| Formula | Symmetry | Method | Remark | Volume [A^3/atom] | measured |
|---|---|---|---|---|---|
| SnSi | Cmc21 | DFT-LDA | - | 25.9 | - |
| Bi2Te3 | R-3m | PET-MAD-S 1.6+D3(BJ) (machine-learned potential) | - | 35.0 | volume 33.95 Å³/atom (diffraction) |
| Cd3Zn5S8 | Pm | DFT-LDA | - | 20.6 | - |
| Mg3CdS4 | C2/m | GGA-PBEsol | doubtful: it relaxed to a cell whose proportions differ from the given one's by over 8% | 18.0 | - |
| Pd | Fm-3m | r²SCAN+SOC | - | 14.9 | volume 14.71 Å³/atom (diffraction) |
| Na6ZnGa2 | C2/m | GGA-PBEsol | - | 26.1 | - |
| LaYO2I2 | Imma | DFT-LDA | - | 23.5 | - |
| MnP-type PtGe | - | GGA-PBEsol | - | 16.2 | volume 16.08 Å³/atom (diffraction) |
| half-Heusler NbRuSb | F-43m | r2SCAN meta-GGA | - | 19.5 | - |
| WSeTe | P-3m1 | r²SCAN+D3(BJ) | - | 22.9 | - |
| Cs4Br3Cl | Im-3m | PET-OMat-S (machine-learned potential) | - | 41.2 | - |
| GeSiN2O | P21 | GGA-PBEsol | - | 13.0 | - |
| Pb4SnS5 | Immm | r2SCAN meta-GGA | - | 26.3 | - |
| FeCo6 | R-3m | MEAM (force field) | - | 11.2 | - |
| MnFe2Co3P3 | Amm2 | GGA-PBEsol | - | 10.6 | - |
| wurtzite ZnO | - | PBEsol+D3(BJ) | - | 11.6 | volume 11.90 Å³/atom (298 K, diffraction) |
| normal spinel Mg2SnO4 | Fd-3m | GGA-PBE | - | 11.6 | - |
| SbInSe2Te | Cm | DFT-LDA | - | 26.6 | - |
| Ag5W3 | Im-3m | GGA-PBE | - | 16.9 | - |
| V6CoNi | Pm-3 | PET-OMat-S (machine-learned potential) | - | 12.6 | - |
| Al4In4Te2Se3S3 | P3m1 | PBE+D3(BJ)+SOC | - | 26.8 | - |
| Nb5VN3 | Cm | GGA-PBE | - | 13.1 | - |
| Cs2SnCl6 | Fm-3m | GGA-PBEsol | - | 31.0 | volume 30.78 Å³/atom (diffraction) |
| KMo2AgC2 | P-6m2 | PET-OMat-S (machine-learned potential) | - | 15.5 | - |